Simulation summary

With HISS, we obtain for Cu6 In3 Nb2 Ta1 in No. 65 a volume of 15.6 Å³/atom.
With optB88-vdW, we obtain for Cl6 Fr2 In1 Tl3 in No. 38 (remark: doubtful: it includes the strain energy of another functional's geometry) a formation energy of -1.44 eV/atom.
Calculations on Ca1 O3 Sr2 in No. 164 (biaxial ε∥ = -1%, (0001) plane) with M06 yield a computed band gap of 5.59 eV.
With vdW-DF, we obtain for Mo3WO12 in Cm (-2.4% biaxial strain in the (001) plane) a volume of 14.9 Å³/atom.
With SevenNet-l3i5 (machine-learned potential), we obtain for Mg3Hf2 in R-3m a lowest optical phonon at the zone centre (negative if imaginary) of 43.68 cm⁻¹.
Calculations on Al1 Rh1 Ru1 Ta1 in No. 119 with DFT (PBEsol) yield a formation energy of -0.69 eV/atom.
With r2SCAN meta-GGA, we obtain for B1 Bi1 Ca1 S4 in No. 12 a formation energy of -1.01 eV/atom.
Calculations on Mg2Pd3As in R-3m with MS-PBEl yield a density of states within about 0.2 eV of the Fermi level of 0.485 states/eV per atom.
With HSE06 hybrid DFT, we obtain for Ni1 Pd2 Ti1 in No. 123 (under 9 GPa) a computed band gap of 0.00 eV.
With r2SCAN-L, we obtain for B4 Co4 Nb1 Ta1 in No. 65 a volume of 9.6 Å³/atom.
Calculations on Fe5Al2 in R-3m with SevenNet-0 (machine-learned potential) yield a shear modulus (Hill average) of 52.68 GPa, a Young's modulus (Hill average) of 140.5 GPa, an elastic constant C11 of 222.2 GPa, an elastic constant C12 of 85.89 GPa, an elastic constant C13 of 91.64 GPa and an elastic constant C33 of 297.3 GPa.
Calculations on Al2 As2 In1 N1 in No. 44 with r2SCAN meta-GGA yield a volume of 19.7 Å³/atom.
With DFT (PBEsol), we obtain for VPdNi2Ge2 in P4mm (at 10 GPa) a lowest optical phonon at the zone centre (negative if imaginary) of 106.5 cm⁻¹.
Calculations on Au1 Mg1 Pt1 Rh1 in No. 47 with r2SCAN meta-GGA yield a density of states within about 0.2 eV of the Fermi level of 0.925 states/eV per atom and a mean Fermi velocity of 3.853 10⁵ m/s.
Calculations on Mg2PbSiPAs3 in P1 with TASK yield an electron effective mass of 0.37 m_e.
Calculations on Sr2CaMgO4 in I-4m2 with SG4 yield an electron effective mass of 0.33 m_e.
Calculations on rubidium carbodiimide in No. 12 with PET-OMat-S (machine-learned potential) yield a lowest optical phonon at the zone centre (negative if imaginary) of 64.71 cm⁻¹.
Calculations on Ag2 Pd1 Pt1 in No. 22 with DFT (PBEsol) yield a volume of 15.6 Å³/atom.
Calculations on MgSO4 in I-4 with DFT (PBEsol) yield a volume of 17.4 Å³/atom. As measured, MgSO4 (Pnma) has a volume of 11.35 Å³/atom (293 K, diffraction).
Calculations on Si2CGe in Fmm2 (-2.4% uniaxial strain along [001]) with DFT (PBEsol) yield a volume of 16.1 Å³/atom.
With r2SCAN+SOC, we obtain for SrPd2SiP in I4mm a volume of 18.0 Å³/atom.
With HSE06 hybrid DFT, we obtain for Be2 O3 S3 Sc1 W1 in No. 1 a volume of 13.2 Å³/atom.
With rVV10, we obtain for FeSi2 in P4/mmm a computed band gap of 0.00 eV. Experiment gives FeSi2 (Cmce) a band gap of 0.88 eV (thermal gap extrapolated to 0 K, intrinsic resistivity).
Calculations on Hf1 Se4 Sn1 in No. 12 (in the unit cell of HfSnS4) with rVV10 yield a density of states within about 0.2 eV of the Fermi level of 0.265 states/eV per atom.